DFT results

Within DFT-r2SCAN, LaNa₂S₄Sm (space group #10) is found to have a volume of 25 Å³/atom.
Within DFT-r2SCAN, GeRh₆V₅ (space group #71) is found to have a shear modulus of 112 GPa, a Young's modulus of 289 GPa, a Poisson ratio of 0.29, a density of 9.61 g/cm³, a hydrostatic bulk modulus of 225 GPa and a universal anisotropy index of 0.48.
Bi₂CaRh₂ (space group #11) was studied in DFT-r2SCAN, where its resistivity times mean free path along worst axis equals 42.6 ×10⁻¹⁶ Ω m².
GaPS₂Se₂ (space group #16) was studied in r2SCAN+rVV10, where its electron density of states mass equals 2.1 m_e, its effective density of conduction states at 300 K equals 7.5e+19 per cm³, its distance to the next conduction band equals 0.37 eV, its hole mass equals 1.4 m_e, its hole density of states mass equals 1.4 m_e and its effective density of valence states at 300 K equals 3.9e+19 per cm³.
CaNiRuSi2 (space group I-4m2) was studied in DFT-r2SCAN, where its energy of formation equals -0.7 eV/atom.
O₄Sr₂Zr (space group #55) was studied in DFT-r2SCAN, where its distance to the next valence band equals 0.00 eV.
Within DFT-r2SCAN, FGdO₃Se (space group #2) is found to have an energy above hull of 26 meV/atom, a cohesive energy of 5.17 eV/atom and a density of 4.93 g/cm³.
Within DFT-r2SCAN, AlBa₂FO₃ (space group #129) is found to have an electrons per atom (filled shells, Ba 5p) of 5.8, a band centre from the valence band top (filled shells, Ba 5p) of -11.08 eV, an electrons per atom (filled shells, Al 3p) of 0.7, a band centre from the valence band top (filled shells, Al 3p) of -3.83 eV, an electrons per atom (filled shells, O 2p) of 5.3 and a band centre from the valence band top (filled shells, O 2p) of -2.12 eV.
Within r2SCAN+rVV10, RbKMnS3 (space group P-1) is found to have an energy of formation of -1.1 eV/atom.
Within r2SCAN+rVV10 shifted to the HSE06 gap, IPbSeTl (space group #160) is found to have a refractive index at long wavelengths of 2.97, an electronic permittivity of 8.83, a refractive index at 589 nm of 3.56, a birefringence at long wavelengths of 0.146, a birefringence at 589 nm of 0.377 and an onset of direct absorption at 1 per μm of 1.95 eV.
Within DFT-HSE06, MnS₂ (space group #58) is found to have a computed band gap of 0.0 eV. Measurements on MnS2 (Pa-3) find a band gap of 2.0 eV (approximate value quoted from Zhou et al.).
Within r2SCAN+U, Ba3Fe2RuO9 (space group P-3m1) is found to have a site moments (Ru) of 1.06 μB.